First-principles data

At the r2SCAN level, BaPb2Te3 (P-3m1) shows a volume of 37.9 Å^3/atom. According to HSE06, Ti8Mo2CuNi (I4/mmm) (remark: doubtful: it includes the strain energy of another functional's geometry) has a formation enthalpy of -0.02 eV atom⁻¹. At the PBEsol level, YZr2Ni (P4mm) shows a product of resistivity and electron mean free path, averaged over directions of 12.90 10⁻¹⁶ Ω m², a bulk resistivity × MFP, basal plane of 11.21 10⁻¹⁶ Ω m², a ρ_0 × λ (∥ c) of 18.45 10⁻¹⁶ Ω m², a polycrystalline Poisson's ratio ν (Hill average) of 0.312, a longitudinal acoustic velocity (polycrystalline average) of 4.544 km s⁻¹ and a S-wave velocity of the polycrystalline material of 2.375 km s⁻¹. At the HSE06 level, VMoSi4 (C2/m) shows an electronic DOS in a window of about ±0.2 eV centered on the Fermi energy of 0.279 states/eV per atom, a shear modulus (VRH average) of 164.0 GPa, an isotropic Young's modulus in the Voigt–Reuss–Hill (VRH) scheme of 390.9 GPa, a polycrystalline Poisson's ratio ν (Hill average) of 0.192, a longitudinal acoustic velocity (polycrystalline average) of 8.776 km s⁻¹ and a S-wave velocity of the polycrystalline material of 5.420 km s⁻¹. At the PBEsol level, GeMg4SeTe4 (I4/mmm) (at 4 GPa) shows a minimum optical phonon frequency ω_min at the Γ point (imaginary modes negative) of -77.37 cm^-1. According to HISS, MgPb4SeTe4 (Imm2) (on the lattice of MgHg4SeTe4) has a theoretical bandgap energy of 0.00 eV. According to HSE06, In4GeS3 (I4/mmm) (+2% uniaxial strain along [100], other dimensions held) has a theoretical bandgap energy of 0.00 eV. At the PBEsol level, Cd2Zn4Se4STe (P1) (remark: doubtful) shows an ε(0) of 10.5. According to r2SCAN, GaAl3As3Sb (P3m1) (-2.4% biaxial strain in the (0001) plane) has a volume of 23.5 Å^3/atom. According to vdW-DF-cx, FeGaGe (F-43m) has a formation enthalpy of 0.07 eV atom⁻¹. According to LDA, thallium hexafluoroantimonate (R-3) has a one-third of the trace of the high-frequency dielectric tensor of 2.542, a zero-frequency electronic refractive index (directional average) of 1.595 and a birefringence Δn (n_e − n_o) of 0.021. At the r2SCAN level, Na2HfWO6 (R-3) (remark: doubtful) shows a hole conductivity effective mass (directional harmonic mean) of 4.227 m_e. At the HSE06 level, Mg3ZnZr4Rh4 (I4mm) shows an electronic DOS in a window of about ±0.4 eV centered on the Fermi energy of 0.446 states/eV per atom and a formation energy referenced to the P4/nmm phases of MgZrRh and ZnZrRh of -0.423 meV per atom. At the AM05 level, La3Al (I4/mmm) shows an electronic DOS in a window of about ±0.2 eV centered on the Fermi energy of 1.247 states/eV per atom and a Fermi-surface average of v_F of 3.814 10⁵ m/s. At the r2SCAN level, AuGa2AlAs4 (I-42m) shows an electronic DOS in a window of about ±0.2 eV centered on the Fermi energy of 0.436 states/eV per atom. According to PBEsol, RbAuSeO2 (C2/c) (remark: doubtful: two programs disagree under PBEsol) has a theoretical bandgap energy of 1.14 eV. According to r2SCAN, Co2HfSi2 (I4/mmm) has a formation enthalpy of -0.70 eV atom⁻¹. At the r2SCAN level, Hf2Ti3VN6 (P-3m1) shows an electronic DOS in a window of about ±0.4 eV centered on the Fermi energy of 0.491 states/eV per atom. When VB2 (P6/mmm) is measured, the formation enthalpy is -203.8 kJ/mol, or -0.7041 eV/atom (298.15 K). According to HSE06, AlB2-type VB2 (P6/mmm) (remark: doubtful: it includes the strain energy of another functional's geometry) has a formation enthalpy of -0.81 eV atom⁻¹. At the HSE06+D3(BJ) level, SbPTeSe2 (Cm) shows a theoretical bandgap energy of 0.33 eV. Experiment gives KNi2Se2 (I4/mmm) at ambient pressure a resistivity of 350 μΩ cm (polycrystal, 295 K). At the PBEsol level, KNi2Se2 (I4/mmm) (at 4 GPa) shows a resistivity ρ at 300 K of 81.2 μΩ-cm. According to SCAN, Ni2CuIn (Fm-3m) has an electronic DOS in a window of about ±0.2 eV centered on the Fermi energy of 0.585 states/eV per atom, a Fermi-surface average of v_F of 5.084 10⁵ m/s and a ΔE relative to I4/mmm of 24.27 meV per atom. At the B3LYP level, LuNbS4 (I41/a) shows a theoretical bandgap energy of 1.85 eV. At the r2SCAN level, InScO3 (R3c) (on the lattice of YScO3) shows a ⟨d_NN⟩ of 2.127 Å and an average distance from the In site to its 6 nearest neighbors of 2.237 Å. At the HSE06 level, LaZrCo2Si2 (P-3m1) (-3% biaxial strain in the (0001) plane) (remark: without LO-TO splitting) shows an ω_max(Γ) of 363 cm^-1. At the PBEsol level, ε-tantalum mononitride (P-62m) shows a ρ_0 × λ (∥ c) of 36.54 10⁻¹⁶ Ω m². At the r2SCAN level, Ba2STe (R-3m) shows a minimum optical phonon frequency ω_min at the Γ point (imaginary modes negative) of 70.33 cm^-1, an average κ_L at 300 K of 2.942 W/m-K, a lattice thermal conductivity κ_⊥ (normal to c) at 300 K of 2.774 W/m-K, a κ_L,c(300 K) of 3.278 W/m-K and an orientation-averaged phonon thermal conductivity at 300 K for isotopically pure material of 2.970 W/m-K. At the r2SCAN+D3(BJ) level, TiSn3S6Te2 (P3m1) (remark: without LO-TO splitting) shows an ω_max(Γ) of 352 cm^-1. At the PBEsol level, LiTiRhPb (F-43m) (at 2.5 GPa) shows a theoretical direct band gap of 1.418 eV. At the HSE06 level, Mg4NiTl (I422) (remark: without LO-TO splitting) shows an ω_max(Γ) of 269 cm^-1. At the LDA level, PdMgSn (F-43m) shows an electronic DOS in a window of about ±0.2 eV centered on the Fermi energy of 0.418 states/eV per atom and a Fermi-surface average of v_F of 10.08 10⁵ m/s. According to MACE-MPA-0 (machine-learned potential), Zr5Nb (C2/m) (remark: without LO-TO splitting) has an ω_max(Γ) of 136 cm^-1.